{"compound": "CuBiS2", "space_group": "R3m", "observed": "CuBiS2 (Pnma): band gap = 1.65 eV (approximate value)", "method": "AM05", "calculated electronic band gap [eV]": 0.00}
{"compound": "CuPt-ordered Ga2PAs", "space_group": "R3m", "observed": "Ga2PAs (alloy, F-43m): band gap = 2.0 eV (300 K)", "method": "GW (G₀W₀@PBE)", "calculated electronic band gap [eV]": 1.53}
{"compound": "GeSi3O8", "space_group": "P-4", "system": "+2.4% biaxial strain in the (001) plane", "method": "HSE06@PBE", "calculated electronic band gap [eV]": 7.03}
{"compound": "germanium (Ge)", "space_group": "Cmcm", "method": "GGA-PBEsol", "remark": "doubtful: the gap is so narrow that the bands may be crossed or inverted", "calculated electronic band gap [eV]": 0.12}
{"compound": "ordered W0.5Mo0.5N", "space_group": "Pmm2", "system": "+1.5% uniaxial deformation along [100]", "method": "vdW-DF-cx", "calculated electronic band gap [eV]": 0.00}
{"compound": "ordered Hf0.5Zr0.5SnSe4", "space_group": "C2", "system": "ε_biax = -3% in the (010) plane, all other strains zero", "method": "HSE06@PBE", "remark": "doubtful: the step to a band edge, which was taken from another method's bands, may not hold here", "calculated electronic band gap [eV]": 1.59}
{"compound": "Pb3SnS2Se2", "space_group": "Pmmm", "system": "-3% uniaxial strain along [100]", "method": "r²SCAN", "calculated electronic band gap [eV]": 0.00}
{"compound": "zirconium(IV) silicate (ZrSiO4)", "space_group": "P2/c", "observed": "ZrSiO4 (amorphous): band gap = 6.0 eV", "method": "GGA-PBE", "calculated electronic band gap [eV]": 3.48}
{"compound": "Y2CuO4", "space_group": "I4/mmm", "system": "at 2 GPa", "method": "LDA", "calculated electronic band gap [eV]": 0.00}
{"compound": "AuCuSn2", "space_group": "P3m1", "system": "(0001) biaxial strain, ε = -3.6%", "method": "GGA-PBEsol", "calculated electronic band gap [eV]": 0.00}
{"compound": "ordered Ba0.5Sr0.5HfO3", "space_group": "P4/mmm", "system": "+1.6% [100] uniaxial strain, lateral dimensions fixed", "method": "GLLB-SC", "calculated electronic band gap [eV]": 6.65}
{"compound": "InAlAsSb", "space_group": "P3m1", "system": "-0.75% biaxial strain in the (10-10) plane", "method": "LDA", "remark": "doubtful: so small a gap may close between the k-points", "calculated electronic band gap [eV]": 0.03}
{"compound": "Ge2Si3", "space_group": "Cm", "system": "-2% biaxial strain in the (010) plane", "method": "PBE0@PBE", "calculated electronic band gap [eV]": 1.30}
{"compound": "perovskite caesium cadmium fluoride", "method": "HSE06@PBE", "calculated electronic band gap [eV]": 5.33}
{"compound": "Zn2SeTe", "space_group": "P3m1", "system": "-3.6% uniaxial strain along [0001], other dimensions held", "observed": "unstrained ZnSe0.5Te0.5 (alloy, F-43m): band gap = 2.3 eV", "method": "HSE06@PBE", "calculated electronic band gap [eV]": 1.50}
{"compound": "yttrium orthoniobate (YNbO4)", "space_group": "P2/c", "system": "(010) biaxial strain, ε = -2%", "observed": "unstrained YNbO4 (monoclinic fergusonite, C2/c): band gap = 4.55 eV (powder, UV-vis diffuse reflectance)", "method": "HSE06@PBE", "calculated electronic band gap [eV]": 5.37}
{"compound": "ordered In0.75Ga0.25Te0.5Se0.5", "space_group": "P3m1", "system": "(0001) biaxial strain, ε = +1.5%", "method": "r2SCAN+rVV10", "calculated electronic band gap [eV]": 0.28}
{"compound": "ordered Hf0.25Zr0.75Se2", "space_group": "P-4m2", "system": "at 0.5 GPa", "method": "PBE0@PBE", "remark": "doubtful: the step to a band edge, which was taken from another method's bands, may not hold here", "calculated electronic band gap [eV]": 1.73}
{"compound": "KBiHf2O6", "space_group": "Pmm2", "system": "-1.5% uniaxial strain along [100]", "method": "GGA-PBE", "calculated electronic band gap [eV]": 3.42}
{"compound": "quartz-type germanium oxide", "observed": "band gap = 6.6 eV (hexagonal, quartz type)", "method": "HSEsol", "calculated electronic band gap [eV]": 5.22}
{"compound": "cadmium tetraphosphide (CdP4)", "space_group": "P21/c", "observed": "band gap = 0.91 eV", "method": "HSE06", "calculated electronic band gap [eV]": 1.01}
{"compound": "GaAl2P3", "space_group": "Imm2", "method": "HSE06@PBE", "calculated electronic band gap [eV]": 2.33}
{"compound": "ScGa2PO7", "space_group": "Cm", "method": "HSE06", "calculated electronic band gap [eV]": 6.09}
{"compound": "magnesium silicon nitride (MgSiN2)", "space_group": "R3m", "system": "(0001) biaxial strain, ε = -1.5%", "observed": "unstrained MgSiN2 (wurtzite-type superstructure, orthorhombic, Pna21): band gap = 5.6 eV (powder, X-ray absorption and emission spectroscopy)", "method": "SCAN", "calculated electronic band gap [eV]": 2.13}